Calculated properties

monoclinic CdAl2Te4 in Pc / r2SCAN+rVV10 / net spin moment 0.0 Bohr magnetons per atom
MgGa2Se4 in Pbam / r2SCAN+rVV10 / calculated minimum direct energy gap 1.84 eV [measured: MgGa2Se4 (defect chalcopyrite-like, tetragonal, I-4): band gap 2.96 eV (powder, 300 K, UV-Vis-NIR diffuse reflectance)]
orthorhombic Sc3ZrGaSi2Te in Cmcm / r2SCAN+rVV10 / formation energy per atom -1.0 eV atom⁻¹
Cs2PdI2Cl4 in I4/mmm, (101) surface / r2SCAN / E_surf 0.1 J m-2
triclinic Na2MoO4(011) surface in P-1 / r2SCAN / E_surf 0.3 J m-2
triclinic Li6TlSn8Br24(101) surface in P-1 / r2SCAN (remark: perhaps lowered by a distortion) / E_surf 0.1 J m-2
V3NiO in Cmcm, no spin / r2SCAN / crystal density 6.85 g/cc / cohesive energy of the solid 5.16 eV atom⁻¹ / electronic density of states at the Fermi level N(EF) 0.784 per eV per atom
orthorhombic CuAl3O6 in Pna2_1 / r2SCAN / crystal density 4.34 g/cc / signed distance to the hull of all other phases (positive above) 63 meV per atom / cohesive energy of the solid 5.75 eV atom⁻¹
tetragonal Ti4TaC3N2(110) surface in I4/mmm / r2SCAN / E_surf 1.6 J m-2
NiGaSi in F-43m, interstitial H / r2SCAN (remark: in a cell of 12 atoms, sensitive to the k-mesh) / H–host binding energy for a single guest atom -0.99 eV
LaRuInH2 in P63/mmc, (0001) surface / r2SCAN / work function 2.0 eV
TaNi3 in Pmmn / r2SCAN / net spin moment 0.0 Bohr magnetons per atom